Formula; Space group; Case; observed; Functional; Remark; Result
FeCoNi₂; Pmma, #51; -; -; AM05; -; magnetic moment 1.36 μB/atom
ordered Hf₀.₅Zr₀.₅Se₂; R-3m, #166; -; -; GGA-PBE; -; average volume per atom 22.3 Å³/atom
PtV₂P₂Br₂; C2/m, #12; -2% uniaxial strain along [100]; -; GGA-PBE; -; "d_max from V to its first coordination shell 2.372 Å; strain averaged over the two transverse directions 0.796 %"
YCr₂B₆; Immm, #71; -; -; GGA-PBEsol; -; average volume per atom 9.0 Å³/atom
BaSrHfTiO₆; F-43m, #216; -2.4% biaxial strain in the (001) plane; -; GGA-PBEsol; doubtful; strain energy 20.31 meV atom⁻¹
PbTiTa₂Se₈; Cm, #8; +2.4% biaxial strain in the (001) plane; -; GGA-PBEsol; -; "d_max from Se to its first coordination shell 2.682 Å; lattice strain perpendicular to the (001) planes -1.875 %"
Pt; Fm-3m, #225; at 6 GPa; Pt (Fm-3m) at ambient pressure: volume = 15.09 Å³/atom (diffraction); revTPSS; -; average volume per atom 14.7 Å³/atom
CrNbO₄; I4₁md, #109; -; -; GGA-PBE; -; E_form -2.40 eV atom⁻¹
ordered Ge₀.₅Si₀.₅P; P3m1, #156; at 1 GPa; -; LDA; doubtful; me* 0.44 m0
Zr₃Al; Pm-3n, #223; -; Zr3Al (Pm-3m): density = 5.971 g/cm³ (X-ray density); GGA-PBEsol; -; "theoretical density 6.067 g/cm3; average nearest-neighbour interatomic distance 2.821 Å; a 5.480 Å; Zr-site bond length averaged over the 14 nearest neighbours 3.184 Å"
Fe₂IrB₂; Pnnm, #58; -; -; GGA-PBE; -; E_form -0.29 eV atom⁻¹
InGa₂N₃; Cm, #8; -; -; r²SCAN; -; computed minimum direct band gap 1.123 eV
CsK₂; P6₃/mmc, #194; -2% biaxial strain in the (0001) plane; -; LDA; doubtful; strain energy 2.671 meV atom⁻¹
Mn2Sn2Ge; Cmce; -; -; GGA-PBE; -; computed band gap on the k-point mesh, which may exceed the true gap (0 if below 0.1 eV) 0.00 eV
BiPSe₄; Cmcm, #63; -; -; LAK; -; reciprocal of the direction-averaged inverse hole effective mass 0.977 m0
SnPbO2; Cmc21; +1.5% biaxial strain in the (001) plane; -; rev-vdW-DF2; -; "a 4.866 Å; b 5.218 Å; lattice parameter c 11.69 Å; theoretical density 8.010 g/cm3; average nearest-neighbour interatomic distance 2.169 Å; shortest Pb–X distance (X in the first shell) 2.295 Å"
LuHf₂NbO₈; Cmm2, #35; -; -; LDA; -; average volume per atom 12.2 Å³/atom
TiNbCrN₃; Imm2, #44; -; -; PET-OMat-S (machine-learned potential); -; lowest Γ-point phonon frequency excluding acoustic modes (imaginary reported as negative) -132.4 cm^-1
ZnSnO₃; R32, #155; -; -; PBE+D3(BJ); -; lowest Γ-point phonon frequency excluding acoustic modes (imaginary reported as negative) 90.59 cm^-1
NaBi₂; Fd-3m, #227; -; -; r²SCAN; doubtful; DOS near EF (about ±0.2 eV) 0.341 states/eV per atom
BaPd2Bi2; P4/mmm; -; -; GGA-PBEsol; -; DOS near EF (about ±0.2 eV) 0.532 states/eV per atom
In₄SbBi₃; Pmma, #51; +4.5% shear strain between [100] and [001]; -; WC; -; τ 0.623 GPa
In₄PAs₂Sb; Pmm2, #25; +1.2% biaxial strain in the (001) plane; -; PET-OMat-S (machine-learned potential); -; average volume per atom 30.7 Å³/atom
ordered Ga₀.₅Al₀.₅P; R3m, #160; +3% biaxial strain in the (0001) plane; -; GGA-PBEsol; -; "strain energy 20.29 meV atom⁻¹; half-trace of the in-plane stress tensor (compression negative) 5.188 GPa"
ScGaSi2O7; C2; -; -; GGA-PBE; doubtful: it includes the strain energy of another functional's geometry; E_form -2.65 eV atom⁻¹
B2 NiSi; Pm-3m, #221; -; NiSi (Pnma): formation enthalpy = -86.3 kJ/mol; GGA-PBE; -; E_form -0.26 eV atom⁻¹
hcp La; P63/mmc; -; La (Fm-3m): volume = 37.30 Å³/atom (diffraction); r²SCAN; -; average volume per atom 37.9 Å³/atom
M'-type YTaO₄; -; -; -; GGA-PBE; -; energy relative to the P-4m2 phase -229.7 meV atom⁻¹
GeSi₂; C2/m, #12; +1.2% uniaxial strain along [100]; -; TPSS; -; "strain energy 1.528 meV atom⁻¹; σ (uniaxial, tension positive) 1.921 GPa"
Ga₃Al₂As₄Sb; R3m, #160; -1.6% biaxial strain in the (0001) plane; -; GGA-PBEsol; -; "strain energy 5.794 meV atom⁻¹; half-trace of the in-plane stress tensor (compression negative) -2.405 GPa"
Al₂CO; R3m, #160; -; -; HSEsol; -; computed band gap 0.29 eV
CoPd₂NiGe₄; Pm, #6; at 9 GPa; -; LDA; -; average volume per atom 13.4 Å³/atom